Computed values

formula  symmetry  system  theory  remark  highest zone-center phonon [cm⁻¹]  measured
LuInN2  I41/amd  -  PET-OMAD-S (machine-learned potential)  without LO-TO splitting  520  -
tetragonal YCo2Ge2  #139  +1.5% (001) biaxial strain  GGA-PBEsol  without LO-TO splitting  300  -
tetragonal Al4NP2Sb  #115  +1.6% equibiaxial strain in (110), other strain components zero  r²SCAN  without LO-TO splitting  489  -
hexagonal TiSi2C3  #186  +2% strain applied along the [0001] axis  r²SCAN  without LO-TO splitting  845  -
monoclinic RbNaZnS2  #15  -  BEEF-vdW  without LO-TO splitting  306  -
monoclinic Rb3BAs2  #15  -  GGA-PBEsol  without LO-TO splitting  973  -
orthorhombic SrCaHf2O6  #26  -  SevenNet-l3i5 (machine-learned potential)  without LO-TO splitting  774  -
trigonal Hf2VS3Se3  #156  -  r²SCAN+rVV10  without LO-TO splitting  326  -
tetragonal Tl3BiS4  #139  -  GGA-PBEsol  without LO-TO splitting  207  -
tetragonal CuZnAl4  #141  -  GGA-PBEsol  without LO-TO splitting  326  -
tetragonal Cs2AuCdI  #129  pressure: 2 GPa  HSE  without LO-TO splitting  113  -
Ga6PAs5  P3m1  -  GGA-PBEsol  without LO-TO splitting  358  -
rhombohedral MgSc2Se  #166  -  GGA-PBEsol  without LO-TO splitting  278  -
tetragonal Cu2HOCl  #99  -  optB88-vdW  without LO-TO splitting  3439  -
hexagonal-diamond Ge  -  +3% [0001]/[11-20] shear strain  GFN1-xTB (tight binding)  without LO-TO splitting  233  unstrained Ge (4-layer polytype, P63/mmc): highest zone-centre phonon 299 cm⁻¹ (powder, Raman)
tetragonal Na2TeCl2Br4  #87  -  GGA-PBEsol  without LO-TO splitting  270  -
full-Heusler Co2FeAl  -  under uniaxial strain of +1.5% in the [111] direction, other dimensions fixed  EAM (force field)  without LO-TO splitting  337  -
Y2ScInN4  P4/mmm  -  BEEF-vdW  without LO-TO splitting  475  -
rhombohedral SrAlGaB2O7  #146  +3% equibiaxial strain in (0001), other strain components zero  r²SCAN  without LO-TO splitting  1230  -
CsRbV2N4  F-43m  -1% uniaxial strain along [110]  HSE  without LO-TO splitting  1100  -
orthorhombic Cu2ZnSnSe2Te2  #42  -  GGA-PBEsol  without LO-TO splitting  205  -
rhombohedral Cu3S2  #155  -  HISS  without LO-TO splitting  302  -
monoclinic Br2ICl  #12  +3% (001) biaxial strain  HSE06+D3  without LO-TO splitting  279  -
Ga2AlBAs4  P-42m  -  GFN1-xTB (tight binding)  without LO-TO splitting  453  -